Ta in Im-3m, (001) surface, 4.9 Å film | rVV10 | work function 4.02 eV [experimental value: work function 4.15 eV (single crystal, (001) face)]
InGaAlN3 (indium gallium aluminum nitride) in P21, (001) facet, 14.7 Å film | DFT (PBEsol) | electron affinity 4.54 eV
TiSe (titanium monoselenide) in Pnma, (100) facet, 6.4 Å film | DFT (PBEsol) | surface energy 1.37 J/m²
TaMoCN in P-6m2, point defect B_C, 25% B | DFT (PBEsol) | density of states within about 0.4 eV of the Fermi level 0.523 states/eV per atom
GeSiN2O in Cc | DFT (PBEsol) (remark: doubtful) | mean distance from Ge to its 4 nearest neighbours 1.813 Å
Ti2NbVO8 in P1, Co substituting for Ti (site 2 of 2), 1 in 6 | r2SCAN meta-GGA (remark: doubtful: it includes the strain energy of another functional's geometry) | substitution energy 5.80 eV
intermetallic AuAg in R-3m | DFT (PBE) | density of states within about 0.4 eV of the Fermi level 0.284 states/eV per atom
V2Cl (vanadium chloride) in C222, (001) facet, 17.2 Å film | DFT-LDA (remark: doubtful: it includes the strain energy of another functional's geometry) | surface energy 4.41 J/m²
Ga2AlP2Sb(11-20) surface in P3m1, 4.0 Å film | PBE+D3 | electron affinity 3.46 eV
chalcopyrite BeSiAs2 | PET-OMat-S (machine-learned potential) | bulk modulus 76 GPa
CoNiSi2 (cobalt nickel silicide) in Pmc21, point defect Sn_Si (next to 4 Co, 2 Ni and 2 Si), 1 in 16 | DFT (PBEsol) | substitution energy 1.52 eV
ferroelectric sodium nitrite(010) surface, 5.4 Å film | LAK | ionization potential 6.79 eV
AlNbO4 in Pnc2, (010) surface, 9.2 Å film | DFT (PBEsol) | surface energy 1.88 J/m²
β-quartz silica | r2SCAN meta-GGA | volume 13.6 Å³ per atom [experimental value: volume 13.23 Å³/atom (diffraction)]
GaAl2B3As6 in Cm | PET-OMat-S (machine-learned potential) | bulk modulus 87 GPa
trigonal lithium niobate | PET-MAD-S 1.6 (machine-learned potential) | volume 10.5 Å³ per atom [experimental value: volume 10.62 Å³/atom (diffraction)]
ordered Mg0.5Zn0.5O(11-20) surface in R3m, 4.8 Å film | r2SCAN meta-GGA | surface energy 1.36 J/m²
ordered Ga0.5Al0.5As(010) surface in Cm, 10.1 Å film | PET-MAD-S 1.6 (machine-learned potential) | surface energy 0.77 J/m²
intermetallic CoFe(010) surface in P21/m, 11.8 Å film | DFT-LDA | density of states within about 0.2 eV of the Fermi level 1.139 states/eV per atom | spin polarisation near the Fermi level -64.22 % | largest spin moment on one atom 2.661 μB
intermetallic CoPdNi in P3m1, point defect Mn_Ni, 11.1% Mn | DFT (PBEsol) | density of states within about 0.4 eV of the Fermi level 1.185 states/eV per atom | spin polarisation near the Fermi level -57.61 % | net spin moment of the cell 27.08 μB | largest spin moment on one atom 3.251 μB
Pb4SSeTe2 in C2/m | DFT (PBEsol) (remark: doubtful) | mean electron effective mass 0.12 electron masses
Mg3SbBi in P3m1, under -0.8% of biaxial strain in the (0001) plane | DFT (PBEsol) | lattice constant a 4.566 Å | lattice constant c 7.294 Å
intermetallic LiAg2Ga in Fm-3m, point defect Sn_Ga, 1 in 8 | DFT (PBEsol) | substitution energy 0.14 eV
GeBi2Se2Te2 in R3m | DFT-LDA (remark: without LO-TO splitting) | highest zone-center phonon frequency 188 cm⁻¹
Hg6Se5Te in P3m1, neutral point defect V_Hg (site 3 of 6), 36-atom cell, from the pure elements | MACE-MPA-0 (machine-learned potential) | formation energy 1.18 eV
CdS (cadmium sulphide) in P63/mmc, (10-10) facet, 13.2 Å film | DFT-LDA | ionization potential 5.91 eV [experimental value: CdS (P63mc): ionisation energy 7.21 eV]
ZnCdTi2O6 (zinc cadmium titanium oxide) in R3 | SevenNet-0 (machine-learned potential) | volume 11.4 Å³ per atom
SrCaC2H4O6Cl2 in Cm | MACE-MPA-0 (machine-learned potential) | volume 13.4 Å³ per atom
ZrVSi (zirconium vanadium silicide) in P4/nmm, neutral point defect v_V, 24-atom cell, from the pure elements | DFT (PBE) | formation energy 2.90 eV
TiPtSi (titanium platinum silicide) in Pnma, (001) facet, 14.7 Å film | DFT (PBEsol) | surface energy 2.57 J/m²
SnGeSc2Te5 in Cm | DFT (PBE) | mean electron effective mass 0.67 electron masses
AlTaO4 (aluminum tantalate) in C2/m, (001) facet, 18.6 Å film | DFT (PBE) | mean distance to the nearest neighbour 1.876 Å | distance between the film's outermost nuclei 17.03 Å | shortest distance between two atoms 1.806 Å